Simulation summary

| Formula | Symmetry | measured | Functional | Remark | Formation energy per atom [eV atom⁻¹] |
|---|---|---|---|---|---|
| AuPt9Sn2 | P4/mmm | - | r2SCAN meta-GGA | - | -0.2 |
| Ba3O9Sc4 | R-3 | - | DFT (PBEsol) | - | -3.4 |
| C2OTi6 | P4_2/mnm | - | DFT (PBEsol) | - | -1.2 |
| CuIn2Ni2 | P3m1 | - | r²SCAN-L | - | -0.1 |
| Fe5GaGe2 | I4/mmm | - | PET-OMat-S (machine-learned potential) | - | 0.0 |
| Cs3FO4S | P-43m | - | DFT (PBEsol) | - | -2.1 |
| ordered HfSnS2.5Se1.5 | Pm | - | rev-vdW-DF2 | - | -1.0 |
| Ti2AuAl | I4/mmm | - | DFT (PBEsol) | - | -0.5 |
| Te4TiW | Cm | - | SevenNet-0 (machine-learned potential) | doubtful: it includes the strain energy of another functional's geometry | -0.4 |
| tetrataenite (FeNi) | - | - | PET-OMat-S (machine-learned potential) | not the ground state | -0.1 |
| BaTiRuO6 | P-31c | - | DFT (PBEsol) | - | -2.2 |
| Hf2NbSe2Te4 | P3m1 | - | HSE06+D3(BJ) | doubtful: it includes the strain energy of another functional's geometry | -1.0 |
| monoclinic ClKO3 | - | formation enthalpy -95.1 kcal/mol, or -0.825 eV/atom (single crystal, 298 K) | AM05 | - | -0.8 |
| CuF6InRb | P-31c | - | DFT (PBEsol) | - | -2.2 |
| CoFeMn5Pt | Pmm2 | - | DFT (PBEsol) | doubtful | -0.1 |
| MgCu2GeSe4 | I-42m | - | DFT-LDA | doubtful: it includes the strain energy of another functional's geometry | -0.5 |
| MnGe2SeTe2 | Immm | - | r2SCAN meta-GGA | not the ground state | -0.2 |
| Cu8Ta | I4/mmm | - | r2SCAN meta-GGA | doubtful: it includes the strain energy of another functional's geometry | 0.1 |
| RuW2 | I4/mmm | - | r²SCAN+rVV10 | - | 0.3 |
| Ta3NbW2Co2 | Pmm2 | - | r²SCAN+rVV10 | doubtful: a missing or small moment may come from starting with too little spin, or none | 0.0 |
| CaCl6Mn | R-3 | - | WC | doubtful: it includes the strain energy of another functional's geometry | -1.4 |
| Ge3Nb2V2 | R-3m | - | MACE-MPA-0 (machine-learned potential) | - | 0.0 |
| Fe6GeZn | P4/mmm | - | r²SCAN+rVV10 | doubtful: it includes the strain energy of another functional's geometry | -0.1 |
| C3H7NO2 | P-1 | formation enthalpy -517.1 kJ/mol | MACE-MPA-0 (machine-learned potential) | doubtful: it includes the strain energy of another functional's geometry | -0.6 |